A nanosheet of ordered W0.5Mo0.5Te2 was studied in rev-vdW-DF2, where its E_vac − E_CBM equals 3.60 eV.
A nanosheet of ReMoS2Se2 (+3% in-plane uniaxial strain perpendicular to the shortest lattice vector) was studied in DFT-PBEsol (remark: doubtful), where its vacuum work function equals 4.79 eV.
Within DFT-PBE, trigonal Mo2Zr4BN (P-3m1) is found to have a density of states N(E) averaged over approximately E_F ± 0.2 eV of 0.879 states/eV per atom.
Within DFT (r2SCAN), orthorhombic SnSi2Ge3 (Imm2) (+1% [001] uniaxial strain, lateral dimensions fixed) is found to have an E_strained − E_unstrained of 0.789 meV atom⁻¹ and a uniaxial stress σ (positive in tension) of 1.252 GPa.
Within r2SCAN+rVV10, orthorhombic NiPtFeCo (Pmmm) is found to have a net spin moment of 1.50 Bohr magnetons per atom. When Fe0.25Co0.25Ni0.25Pt0.25 (alloy, Fm-3m) is measured, the saturation moment per atom is 1.456 μB (50 K, isothermal magnetization curve).
B2 CoGa (Pm-3m) was studied in DFT-PBEsol, where its mass density equals 9.319 g/cc, its average nearest-neighbour interatomic distance equals 2.460 angstrom, its cell length a equals 2.841 angstrom and its average of the 12 shortest interatomic distances from the Co site equals 2.587 angstrom. In experiments on CoGa (Pm-3m), a = 2.86 Å (B2).
Within DFT-PBE, orthorhombic Zn2CdMgO4 (Amm2) (-0.75% [010] uniaxial strain) is found to have a first-shell Cd bond distance (max.) of 2.253 angstrom and a mean transverse normal strain of 0.214 %.
Within DFT (LDA), a nanosheet of CoO2 (+3.2% in-plane uniaxial strain perpendicular to the shortest lattice vector) is found to have a density of states N(E) averaged over approximately E_F ± 0.2 eV of 0.805 states/eV per atom.
Within DFT (r2SCAN), orthorhombic AlCuSiO4 (I212121) (under 3 GPa pressure) is found to have a cell length a of 6.704 angstrom, a b-axis length of 6.685 angstrom, a c of 6.631 angstrom, a mass density of 4.081 g/cc, an average nearest-neighbour interatomic distance of 1.702 angstrom and an average of the 4 shortest interatomic distances from the Al site of 1.769 angstrom.
monoclinic Al2GaInAs2Sb2 (Pm) was studied in DFT-PBE, where its mass density equals 4.644 g/cc, its average nearest-neighbour interatomic distance equals 2.570 angstrom, its cell length a equals 7.446 angstrom, its b-axis length equals 8.621 angstrom, its c equals 7.453 angstrom and its lattice parameter β (conventional cell) equals 109.2 °.
orthorhombic WTi (Cmmm) (biaxial ε_∥ = +0.8%, (010) plane) was studied in WC, where its density of states N(E) averaged over approximately E_F ± 0.2 eV equals 1.430 states/eV per atom and its average Fermi velocity equals 3.915 10⁵ m/s.
monoclinic AlGaBN3 (Cm) (under 4 GPa pressure) was studied in rev-vdW-DF2, where its volume equals 9.2 Å3/atom.
cubic Co3CdO4 (Pm-3m) was studied in revPBE (remark: not the ground state), where its theoretical energy gap equals 0.00 eV.
Within PBE0, trigonal ZnHgCdS3 (P3m1) (-3.6% biaxial (0001) strain at constant perpendicular cell length) is found to have a theoretical energy gap of 2.12 eV.
Within DFT-PBEsol, rock salt TiC (Fm-3m) is found to have a density of states N(E) averaged over approximately E_F ± 0.2 eV of 0.151 states/eV per atom, an average Fermi velocity of 5.582 10⁵ m/s, a Drude plasma energy ħω_p averaged over directions of 3.549 eV and an orientation-averaged ρλ product of 24.04 10⁻¹⁶ Ω m².
Within DFT (r2SCAN), trigonal MnPdFe2 (P3m1) (biaxial ε_∥ = -1%, (0001) plane) (remark: not the ground state) is found to have a density of states N(E) averaged over approximately E_F ± 0.2 eV of 0.881 states/eV per atom, an average Fermi velocity of 2.851 10⁵ m/s, a spin polarisation of the electronic states near the Fermi level of -61.08 % and a largest single-site spin moment (m_max) of 3.339 Bohr magnetons.
Within WC, PtPdVSi (Pmc21) is found to have a net spin moment of 0.30 Bohr magnetons per atom.
trigonal Se (P3121) was studied in hybrid DFT (HSE06), where its theoretical energy gap equals 1.07 eV. Experiment gives it a band gap of 1.8 eV (298 K).
trigonal ordered Sn0.5Si0.5C (P3m1) was studied in PBE+D3(BJ), where its heat of formation equals 0.44 eV atom⁻¹.
trigonal GaB5N5P (P3m1) was studied in GFN1-xTB (tight binding), where its density of states N(E) averaged over approximately E_F ± 0.4 eV equals 0.392 states/eV per atom.
Within DFT-PBE, rhombohedral GaBiN2 (R-3m) is found to have a density of states N(E) averaged over approximately E_F ± 0.2 eV of 0.074 states/eV per atom.
hexagonal ZnPbTe2 (P-6m2) was studied in PBE+D3(BJ), where its conduction-band effective mass equals 0.10 m₀.
cubic VHf3C4 (Pm-3m) was studied in rev-vdW-DF2, where its density of states N(E) averaged over approximately E_F ± 0.2 eV equals 0.339 states/eV per atom.
trigonal Zn2MgO3 (P3m1) (P3m1 ordering, 33% unlike pairs) was studied in MACE-MPA-0 (machine-learned potential), where its volume equals 12.3 Å3/atom.
Within DFT (r2SCAN), orthorhombic VZnTl2F7 (Ima2) is found to have a net spin moment of 0.18 Bohr magnetons per atom.
tetragonal Ga5CuSe8 (P-42m) was studied in PET-MAD-S 1.6 (machine-learned potential), where its volume equals 24.0 Å3/atom.
monoclinic AlMg (P2/m) (+0.5% [001] uniaxial strain) was studied in DFT-PBE, where its density of states N(E) averaged over approximately E_F ± 0.2 eV equals 0.452 states/eV per atom.
Within rev-vdW-DF2, trigonal Ge2Si3C3Sn2 (P3m1) is found to have a heat of formation of 0.26 eV atom⁻¹.
Within DFT-PBEsol, a nanosheet of Mo4SSeTe6 is found to have a cell length a of 3.357 angstrom, a b-axis length of 6.181 angstrom, an average nearest-neighbour interatomic distance of 2.610 angstrom, an out-of-plane distance between the outermost atoms of 10.55 angstrom, a shortest Te–neighbor distance in the first coordination shell of 2.677 angstrom and a first-shell Te bond distance (max.) of 2.805 angstrom.
orthorhombic FeK2Si2O6 (C2221) was studied in DFT (r2SCAN), where its largest single-site spin moment (m_max) equals 3.580 Bohr magnetons.
monoclinic ordered MnGa0.6Al0.4 (C2/m) (in the ferromagnetic phase) was studied in DFT-PBEsol, where its density of states N(E) averaged over approximately E_F ± 0.4 eV equals 0.564 states/eV per atom, its spin polarisation of the electronic states near the Fermi level equals -35.57 % and its largest single-site spin moment (m_max) equals 2.488 Bohr magnetons.
cubic Co5N8 (F-43m) was studied in DFT (r2SCAN), where its density of states N(E) averaged over approximately E_F ± 0.4 eV equals 0.518 states/eV per atom, its spin polarisation of the electronic states near the Fermi level equals 4.58 % and its largest single-site spin moment (m_max) equals 0.323 Bohr magnetons.